{"formula": "Mg2Co12As7", "sg": "P-6", "xc": "r2SCAN meta-GGA", "volume [Å³/atom]": 13, "experimental value": "Mg2Co12As7 (Pnma): volume 13.18 Å³/atom (diffraction)"}
{"formula": "trigonal NaLiHfBr6", "sg": "#163", "xc": "r2SCAN+rVV10", "volume [Å³/atom]": 28}
{"formula": "CsH2BrF8", "sg": "C2/m", "xc": "r2SCAN meta-GGA", "volume [Å³/atom]": 17}
{"formula": "LaRhCu", "sg": "Imma", "xc": "r2SCAN meta-GGA", "volume [Å³/atom]": 18}
{"formula": "CuMgMn3O8", "sg": "C2/m", "xc": "r2SCAN+U", "volume [Å³/atom]": 11}
{"formula": "Ca8P5Br", "sg": "I-4", "xc": "r2SCAN meta-GGA", "volume [Å³/atom]": 24}
{"formula": "monoclinic Rb2KMnCl6", "sg": "#14", "xc": "r2SCAN+U+rVV10", "volume [Å³/atom]": 29}
{"formula": "cubic Sr2ZrTiO6", "sg": "#225", "xc": "r2SCAN meta-GGA", "volume [Å³/atom]": 13}
{"formula": "triclinic NpO2(NO3)2·3H2O", "sg": "#2", "xc": "r2SCAN+rVV10", "volume [Å³/atom]": 10}
{"formula": "tetragonal NiPd2Pt9", "sg": "#123", "xc": "r2SCAN meta-GGA", "volume [Å³/atom]": 15}
{"formula": "monoclinic La8Zn2Ge", "sg": "#12", "xc": "r2SCAN meta-GGA", "volume [Å³/atom]": 31}
{"formula": "hexagonal Mg2PdGa3", "sg": "#194", "xc": "r2SCAN meta-GGA", "volume [Å³/atom]": 17}
{"formula": "monoclinic TlCdIBr2", "sg": "#11", "xc": "r2SCAN+rVV10", "volume [Å³/atom]": 35}
{"formula": "orthorhombic LiSn3Cl7", "sg": "#20", "xc": "r2SCAN+rVV10", "volume [Å³/atom]": 28}
{"formula": "monoclinic InGaBi", "sg": "#11", "xc": "r2SCAN+rVV10", "volume [Å³/atom]": 26}
{"formula": "monoclinic Ba2Sb2O5", "sg": "#14", "xc": "r2SCAN meta-GGA", "volume [Å³/atom]": 18}
{"formula": "orthorhombic CaLaRu6B4", "sg": "#47", "xc": "r2SCAN meta-GGA", "volume [Å³/atom]": 13}
{"formula": "Sr8Mg2In", "sg": "Imm2", "xc": "r2SCAN meta-GGA", "volume [Å³/atom]": 44}
{"formula": "orthorhombic UON", "sg": "#62", "xc": "r2SCAN meta-GGA", "volume [Å³/atom]": 13}
{"formula": "Au7Zn2Al", "sg": "P3m1", "xc": "r2SCAN meta-GGA", "volume [Å³/atom]": 18}
{"formula": "orthorhombic Hf3NiSb7", "sg": "#62", "xc": "r2SCAN meta-GGA", "volume [Å³/atom]": 23}
{"formula": "monoclinic Na2Al2SeS3", "sg": "#5", "xc": "r2SCAN meta-GGA", "volume [Å³/atom]": 23}
{"formula": "Nb2WRh", "sg": "P4/mmm", "xc": "r2SCAN meta-GGA", "volume [Å³/atom]": 16}
{"formula": "ZnGa3Al3", "sg": "P63/m", "xc": "r2SCAN meta-GGA", "volume [Å³/atom]": 17}
{"formula": "orthorhombic Ba2InSnS5", "sg": "#36", "xc": "r2SCAN+rVV10", "volume [Å³/atom]": 26}
{"formula": "tetragonal Y5Rh4Zn", "sg": "#123", "xc": "r2SCAN meta-GGA", "volume [Å³/atom]": 20}
{"formula": "monoclinic Sr2Ca3Sb4", "sg": "#14", "xc": "r2SCAN+rVV10", "volume [Å³/atom]": 32}
{"formula": "orthorhombic Sr2NiIrAl4", "sg": "#38", "xc": "r2SCAN meta-GGA", "volume [Å³/atom]": 22}
{"formula": "orthorhombic Er6Ni2Sn", "sg": "#71", "xc": "r2SCAN meta-GGA", "volume [Å³/atom]": 24}
{"formula": "orthorhombic FrYbI3", "sg": "#63", "xc": "r2SCAN+rVV10", "volume [Å³/atom]": 43}
{"formula": "monoclinic Y3Ga8", "sg": "#12", "xc": "r2SCAN meta-GGA", "volume [Å³/atom]": 20}
{"formula": "La2Mn2Cu15", "sg": "R-3m", "xc": "r2SCAN meta-GGA", "volume [Å³/atom]": 14}